How well do first-principles methods describe Na5Ca2Al(PO4)4 (Cc)?

Volume
- calculated, r2SCAN meta-GGA: 12.51 Å³/atom
- lab: 12.64 Å³/atom (diffraction)